Compound, Symmetry, Functional, Result, experimental value
CuCr(SO4)3, No. 148, r2SCAN, highest magnetic moment on any atom 2.31 Bohr magnetons; net magnetization 0.06 T; E(lowest non-FM order) − E(FM) -81.1 meV per magnetic atom, -
rock-salt manganese(II) oxide, No. 225, r2SCAN+U, D_calc 5.38 g/cm³; signed distance to the hull of all other phases (positive above) -104 meV atom⁻¹, density 5.4 g/cm³ (298 K)
V2OTe2, No. 139, r2SCAN+rVV10, shear modulus 30 GPa; elastic modulus 73 GPa, -
NaMnCl3, R-3, r2SCAN, cell volume per atom 23.2 Å^3/atom, volume 23.36 Å³/atom (diffraction)
NbAl5, No. 129, r2SCAN, D_calc 3.96 g/cm³; cohesive energy 4.33 eV per atom; N(EF) 0.259 per eV per atom, -
LiCuMnS2, No. 43, r2SCAN, highest magnetic moment on any atom 4.05 Bohr magnetons; net magnetization 0.00 T; E(lowest non-FM order) − E(FM) -123.6 meV per magnetic atom, -
GdCdAl3, No. 107, r2SCAN, cell volume per atom 20.8 Å^3/atom, -
SbCH3Cl2, No. 11, r2SCAN+rVV10, cell volume per atom 17.8 Å^3/atom, -
CsCoCrF6, No. 12, r2SCAN+U, highest magnetic moment on any atom 2.63 Bohr magnetons; net magnetization 0.00 T; E(lowest non-FM order) − E(FM) -6 meV per magnetic atom, -
KSiBO4, P31c, DD-RSH-CAM, calculated band gap 10.00 eV, -
LiB6C, No. 38, r2SCAN, E_form -0.27 eV per atom, -
K3FeF6, No. 87, r2SCAN+U, E_form -2.94 eV per atom, -
SrMnSi, No. 129, r2SCAN, cell volume per atom 23.5 Å^3/atom, -
LiCaSb, No. 62, r2SCAN+rVV10, D_calc 3.85 g/cm³; signed distance to the hull of all other phases (positive above) -99 meV atom⁻¹; cohesive energy 3.32 eV per atom, -
LiRuF4, No. 65, "a learned potential, on a structure that the potential relaxed and DFT didn't", "volume of the MLFF-optimized structure without DFT optimization 11.02 Å^3/atom; E_f (MLIP energy and geometry, not DFT-relaxed) -2.195 eV per atom; MLIP energy above competing phases (MLIP-relaxed structure, no DFT relaxation) 12 meV atom⁻¹", -
BaPdF6 (barium hexafluoropalladate), No. 166, HSE06, calculated Eg (direct) 4.36 eV, -